DFT results

HSE06+D3(BJ) run on laitakarite (Bi₄Se₂S), at 3 GPa finished: volume = 26.6 Å³/atom
HSE06+D3 run on TeS₂ (tellurium disulfide) (C2) finished: volume = 29.5 Å³/atom
HSE06 hybrid DFT run on W₃TaSi₂C₆ (P3m1) finished: volume = 12.1 Å³/atom
HSE06 hybrid DFT run on TaCoPtZn (I-4m2) finished: volume = 14.0 Å³/atom
rVV10 run on InGaSb₂Se₂Te₄ (Pm) finished: volume = 30.4 Å³/atom
DFT (PBEsol) run on LaNi₂P₂ (I4/mmm) finished: volume = 14.9 Å³/atom; vs expt.: volume 15.47 Å³/atom (diffraction)
r2SCAN+D3(BJ) run on Ga2AsP (Cmmm) finished: volume = 22.6 Å³/atom
DFT (PBEsol) run on alpha-tungsten(VI) oxide (P4/nmm) finished: volume = 13.9 Å³/atom; vs expt.: volume 13.83 Å³/atom (diffraction)